Calculated properties

Hf2 O8 Ti1 Zr1 [I-4, tetragonal]
functional: DFT (r2SCAN)
unit cell dimension a: 5.023 Å
c lattice constant: 10.42 Å

hexagonal tungsten carbide, tungsten-site rhenium (ReW), 1 out of 18
functional: DFT (r2SCAN)
substitution energy E_sub: 0.10 eV

scandium thiophosphate, neutral sulfur-site vacancy (VS) (site 4 of 4) in a sheet, 36-atom simulation cell, with respect to the elemental phases
functional: SevenNet-0 (machine-learned potential)
formation energy: 1.17 eV

Hf2Zr3C2N3 [Cm], neutral Zr-on-Hf antisite (next to 6 N), 30-atom cell
functional: SCAN+rVV10
density of states within about 0.4 eV of the Fermi energy: 0.222 states/eV per atom

As2 Ge1 Ni5 (001) [Immm, orthorhombic], thickness t = 11.2 Å
functional: hybrid DFT (HSE06)
work function: 5.18 eV

Cl3 I1 Pd1 Rb2 [Amm2, orthorhombic], neutral rubidium self-interstitial (Rb_i), cell size N_atoms = 28
functional: DFT (LDA)
calculated widest DOS gap near the Fermi level EF: 1.821 eV
calculated energy gap between occupied and unoccupied states: 0.000 eV

ScHfCo2 [P4/mmm], (110) surface, 8.8 Å film
functional: DFT (r2SCAN)
total magnetic moment per atom: 0.28 μ_B/atom

Au1 Ca2 Pd1 (110) [Fm-3m, cubic], thickness t = 5.0 Å
functional: hybrid DFT (HSE06)
calculated energy gap: 0.00 eV

Ge2 Ru6 Si1 [P-62m, hexagonal]
functional: HISS
density of states within about 0.4 eV of the Fermi energy: 0.764 states/eV per atom

Cd1 O8 Sn1 Zn5 [Immm, orthorhombic]
functional: SevenNet-l3i5 (machine-learned potential)
remark: doubtful: the cell and its end members may not have kept one structure
energy of mixing ΔE_mix (reference states: Cd6SnO8 and Zn6SnO8, both in space group Fm-3m): 21.93 meV/atom

Ga2 Mg2 S2 Se3, sulfur-site chlorine (ClS) in a sheet, 12.5% Cl doping
functional: DFT (r2SCAN)
distance between the outermost atomic planes: 12.47 Å
mean shortest interatomic distance from the doping site: 2.579 Å
ΔA_atom/A_atom: 1.020 %

Ag1 In1 Pd5 Sb1 [I4mm, tetragonal]
functional: r²SCAN+SOC
calculated energy gap: 0.00 eV

Cu1 Ni4 Sn1 (110) [C2/m, monoclinic], thickness t = 13.0 Å
functional: BEEF-vdW
density of states within about 0.2 eV of the Fermi energy: 1.077 states/eV per atom

LiSn3BiTe5 [R3m]
functional: LAK
remark: doubtful: it includes the strain energy of another functional's geometry
enthalpy of formation: -0.27 eV per atom

Au2 Co1 Cu3 Sn6 [P3m1, trigonal], neutral tin-site vacancy (VSn) (site 3 of 6), cell size N_atoms = 36
functional: DFT (LDA)
density of states within about 0.4 eV of the Fermi energy: 0.469 states/eV per atom

La5YSb6 [C2/m], neutral Sb interstitial, 36-atom cell, from the pure elements
functional: DFT (r2SCAN)
formation energy: 2.62 eV

Hf3 Ru4 Ta1 [P4/mmm, tetragonal], neutral tantalum-site vacancy (VTa), cell size N_atoms = 32
functional: DFT (r2SCAN)
average displacement of first-nearest-neighbor atoms away from the defect site: 0.025 Å
maximum atomic displacement in the host lattice: 0.139 Å

Al3 Pt2 (11-20) [P-3m1, trigonal], thickness t = 8.4 Å
functional: DFT-PBEsol
specific surface energy: 1.59 J/m^2

Co2 Fe6 N1 (101) [I4/mmm, tetragonal], thickness t = 16.5 Å
functional: DFT (r2SCAN)
total magnetic moment per atom: 2.29 μ_B/atom

aluminum nitride [P4_2/mnm, tetragonal], aluminum-site gallium (GaAl), 1 out of 32
functional: PET-MAD-S 1.6 (machine-learned potential)
substitution energy E_sub: 1.99 eV

beta-Ti3Au
functional: DFT-PBEsol
density of states within about 0.4 eV of the Fermi energy: 1.081 states/eV per atom

Ge2 Hf2 Pd1 [P4/mbm, tetragonal]
functional: PBEsol+DMFT
long-time d-shell moment in the paramagnet (maximum over sites): 0.013 μB
largest equal-time local magnetic moment of any d shell: 0.792 μB
quasiparticle mass enhancement factor m*/mb: 1.008

Sc5Rh4Sn [P4/mmm], (110) surface, 4.4 Å film
functional: PET-OMAD-S (machine-learned potential)
specific surface energy: 1.37 J/m^2

As2 Ba1 Cr1 Cu1 [I-4m2, tetragonal], neutral chromium-on-arsenic antisite (CrAs), cell size N_atoms = 25
functional: DFT (LDA)
density of states within about 0.4 eV of the Fermi energy: 0.577 states/eV per atom
spin polarisation in the vicinity of the Fermi level: 45.47 %
net spin magnetisation per cell: 19.74 μB
largest on-site spin moment: 4.154 μB

CsMnBiCl6 [P312], (11-20) surface, 13.7 Å film
functional: hybrid DFT (HSE06)
mean nearest-neighbour (NN) spacing: 2.614 Å
vertical distance between the film's topmost and bottommost nuclei: 13.28 Å
minimum interatomic distance: 2.292 Å

LaIrAs2 [R-3m]
functional: optB88-vdW
remark: doubtful
density of states within about 0.2 eV of the Fermi energy: 0.084 states/eV per atom

Cd3 Mg2 S4 Se1 [Imm2, orthorhombic], sulfur-site phosphorus (PS) (site 2 of 4), 1 out of 20
functional: DFT (r2SCAN)
net spin magnetisation per cell: 1 μB
largest on-site spin moment: 0.400 μB

Pt2 Se6 Ta1 [P-3m1, trigonal], tantalum-site niobium (NbTa), 1 out of 4
functional: PBEsol+DMFT
long-time d-shell moment in the paramagnet (maximum over sites): 0.401 μB
largest equal-time local magnetic moment of any d shell: 1.765 μB

La1 Rh1 Sn2 (001) [Cmcm, orthorhombic], thickness t = 4.6 Å
functional: DFT-PBEsol
density of states within about 0.2 eV of the Fermi energy: 0.874 states/eV per atom

As1 Fe2 Ni1 (100) [I-4, tetragonal], thickness t = 9.1 Å
functional: hybrid DFT (HSE06)
total magnetic moment per atom: 1.62 μ_B/atom

C5 Nb1 Ta3 Ti1 [Cm, monoclinic], neutral carbon-site vacancy (VC) (next to 1 Nb and 5 Ta), 30-atom simulation cell, with respect to the elemental phases
functional: hybrid DFT (HSE06)
remark: doubtful: it includes the strain energy of another functional's geometry
formation energy: 0.46 eV

cobalt(III) phosphate [Pnma, orthorhombic]
functional: HISS
remark: not the ground state
calculated widest DOS gap near the Fermi level EF: 3.713 eV
calculated energy gap between occupied and unoccupied states: 3.713 eV
largest on-site spin moment: 3.240 μB
experiment: ordered moment 3.1 μB (for Co, neutron powder diffraction)